Simulation summary

## rhombohedral Pb₂Si₃ (R-3m), lattice fixed to that of Sn₂Si₃
HSE06 results
computed band gap: 0.0 eV

## rhombohedral Hf₃Se₅Te (R3)
HSE06+D3 results
computed band gap: 0.9 eV

## orthorhombic CsPbBr₂Cl (Cmc2₁)
HSE06 results
computed band gap: 3.7 eV
measured: CsPbBr2Cl (phase not stated): band gap = 2.57 eV (polycrystal)

## Cs2NaFeCl6 double perovskite (Fm-3m), +2.25% shear strain between [001] and [110]
B1WC results
computed band gap: 2.7 eV
measured: unstrained Cs2NaFeCl6 (cubic ordered double perovskite, Fm-3m): band gap = 2.48 eV (single crystal, 90 K, optical absorption)

## fcc Ag, (111) biaxial strain, ε = +3%
HSEsol results
computed band gap: 0.0 eV
measured: unstrained Ag (Fm-3m): band gap = 0 eV (a metal, no gap)

## tetragonal Ag₂HgSnSe₄ (I-42m)
WC results
computed band gap: 0.0 eV

## rhombohedral Sc₂InAl₂N₅ (R-3m)
HSE06 results
computed band gap: 2.0 eV

## tetragonal SrRuP (P4/nmm), (001) biaxial strain, ε = -1.6%
PBEsol+DMFT results
computed band gap: 0.0 eV